Benchmark for C10H12O3N2 (P1)

Volume. Measurements give 10.47 Å³/atom (298 K, diffraction). Calculations give 9.75 Å³/atom with r2SCAN+rVV10.